First-principles data

Within RPBE, GdC2 (space group I4/mmm) is found to have an E_f of -0.17 eV atom⁻¹. When GdC2 (I4/mmm) is measured, the formation enthalpy is -25 kcal/mol (298 K).
Within PBE+D3, Li₂EuGeS₄ (space group I4̄2m, tetragonal) is found to have an E_f of -1.32 eV atom⁻¹.
Within OFR2, coloradoite (HgTe) is found to have an E_f of -0.16 eV atom⁻¹. As measured, it has a formation enthalpy of -7.6 kcal/mol, or -0.165 eV/atom (298 K).
CsSnI₃ (space group Pnma, orthorhombic) was studied in SCAN (remark: it relaxed far from the starting structure), where its E_f equals -1.01 eV atom⁻¹.
Within GGA-PBE, C15 PrPt₂ is found to have an E_f of -1.01 eV atom⁻¹.
C15 TaCo₂ (space group Fd3̄m, cubic) was studied in PET-OMat (a learned potential that was trained on PBE), at its own relaxed structure and not DFT's, where its E_f equals -0.23 eV atom⁻¹.
layered perovskite Sr2RuO4 (space group I4/mmm) was studied in PBE0, where its E_f equals -2.21 eV atom⁻¹.
Within LDA, ZrSiO₄ (space group I4₁/amd, tetragonal) is found to have an E_f of -3.52 eV atom⁻¹. Measurements on ZrSiO4 (I41/amd) find a formation enthalpy of -2034.2 kJ/mol (zircon, 298 K).
Tl4Nb2S11 (space group P-1) was studied in r2SCANh, where its E_f equals -0.69 eV atom⁻¹.
Within rev-vdW-DF2, K2O2 (space group Cmce) is found to have an E_f of -1.21 eV atom⁻¹. Measurements on it find a formation enthalpy of -494.1 kJ/mol (298.15 K).
Within r2SCAN-L, bismuthinite (Bi2S3) (space group Pnma) is found to have an E_f of -0.46 eV atom⁻¹. Experiment gives it a formation enthalpy of -143.1 kJ/mol, or -0.2966 eV/atom (298 K, tabulated standard enthalpy of formation).
PtSe₂ (space group P3̄m1, trigonal) was studied in rev-vdW-DF2, where its E_f equals -0.38 eV atom⁻¹.